| compound | symmetry | system | method | remark | result | lab value |
|---|---|---|---|---|---|---|
| CsInMo2O8 | P-3m1 | -2.4% uniaxial strain along [11-20] | PBEsol | - | calculated E_g^dir 4.028 eV | - |
| ordered AlTe0.5Se0.5 | No. 156 | - | rev-vdW-DF2 | - | calculated E_g^dir 1.234 eV | - |
| HfSnPtS6 | No. 156 | - | HSE06+D3(BJ) | - | calculated E_g^dir 2.280 eV | - |
| Pb3Cd2Se2Te3 | No. 160 | - | HSE06 | - | calculated E_g^dir 1.223 eV | - |
| GeBiSe | C2/m | - | HSE06+D3(BJ) | - | calculated E_g^dir 0.534 eV | - |
| silicon diselenide (SiSe2) | No. 14 | under uniaxial strain of -3% in the [010] direction | HSE06 | - | calculated E_g^dir 3.218 eV; strain energy per atom 1.423 meV/atom; uniaxial stress (tension positive) -0.576 GPa | - |
| CsAgSe | No. 63 | - | HSE06 | - | calculated E_g^dir 2.717 eV | - |
| Ba4ZnO5 | I4 | - | LDA | - | calculated E_g^dir 2.256 eV | - |
| ScAl3N4 | P-43m | - | HSE06 | - | calculated E_g^dir 4.891 eV | - |
| CaSnC2O6 | No. 148 | +3% biaxial strain parallel to (0001) | HSE06 | - | calculated E_g^dir 5.045 eV; hole conductivity effective mass (directional harmonic mean) 2.618 m_0; strain energy per atom 7.689 meV/atom; mean in-plane normal stress in the tension-positive convention 3.264 GPa | - |
| PtZrSnSe6 | No. 149 | - | TM | - | calculated E_g^dir 0.916 eV | - |
| SrCu2GeSe4 | No. 154 | at the lattice parameters of SrCu2GeS4 | HSE06 | - | calculated E_g^dir 2.281 eV; median photon energy of the optical transitions 5.780 eV | - |
| CuBi2S3F | P21/m | +1% uniaxial strain along [010] | LDA | doubtful: the gap is so narrow that the bands may be crossed or inverted | calculated E_g^dir 0.069 eV | - |
| ordered In0.5Ga0.25Al0.25N | No. 38 | under uniaxial strain of +0.5% in the [100] direction | B3PW91 | - | calculated E_g^dir 2.184 eV; median photon energy of the optical transitions 8.087 eV | - |
| ordered KLiSe0.5Te0.5 | No. 99 | - | PBEsol | - | calculated E_g^dir 2.382 eV | - |
| AgGa4AlSe8 | No. 111 | - | HSE06 | - | calculated E_g^dir 1.728 eV; hole conductivity effective mass (directional harmonic mean) 0.842 m_0 | - |
| ordered Sn2PbS0.5Te2.5 | No. 156 | under uniaxial strain of -3% in the [11-20] direction | r2SCAN | - | calculated E_g^dir 0.522 eV | - |
| BiAs2InSe2Te4 | No. 6 | -3% biaxial strain parallel to (001) | r²SCAN+rVV10 | doubtful: the gap is so narrow that the bands may be crossed or inverted | calculated E_g^dir 0.094 eV | - |
| Ge3As2Sb | No. 12 | -1.5% biaxial strain parallel to (001) | mBJ | - | calculated E_g^dir 0.477 eV | - |
| Mg2GeS4 | No. 164 | - | HSE06 | - | calculated E_g^dir 2.863 eV; hole conductivity effective mass (directional harmonic mean) 2.182 m_0 | - |
| InAl4P4As | R3m | on the lattice of GaAl4P4As | PBEsol | - | calculated E_g^dir 2.073 eV | - |
| MgPb2Sn2Te5 | No. 160 | - | HSE06 | - | calculated E_g^dir 0.701 eV | - |
| Mg2AlBiO6 | R3 | +1.6% biaxial strain in the (0001) plane | HSEsol | - | calculated E_g^dir 3.158 eV | - |
| bismite (bismuth oxide) | - | +1.5% biaxial strain parallel to (001) | r2SCAN | - | calculated E_g^dir 2.938 eV | unstrained Bi2O3 (β, tetragonal, P-421c): band gap 2.58 eV |
| TiSn3O8 | No. 71 | (001) plane strained biaxially by +2%, remaining dimensions unchanged | HSE06 | - | calculated E_g^dir 3.397 eV; hole conductivity effective mass (directional harmonic mean) 1.581 m_0; strain energy per atom 15.90 meV/atom; mean in-plane normal stress in the tension-positive convention 10.97 GPa | - |
| BeCd5Te6 | P3m1 | - | PBE0-1/3 | - | calculated E_g^dir 2.869 eV | - |
| rocksalt yttrium nitride | - | +0.8% biaxial strain parallel to (110) | QSGW | - | calculated E_g^dir 1.853 eV | unstrained YN (Fm-3m): smallest direct gap 1.45 eV (powder, optical absorption edge) |
| SnSi4C5 | Cm | - | rev-vdW-DF2 | - | calculated E_g^dir 1.421 eV | - |
| BiSbSi2O7 | No. 5 | - | r2SCAN | - | calculated E_g^dir 2.618 eV | - |
| C11H7AuIN | No. 2 | - | HSE06+D3(BJ) | - | calculated E_g^dir 3.482 eV | - |
| SnH2Br2 | C2/c | - | r²SCANh | - | calculated E_g^dir 4.697 eV | - |
| SnZrTi2O8 | No. 89 | - | HSE06 | - | calculated E_g^dir 2.831 eV; median photon energy of the optical transitions 8.020 eV | - |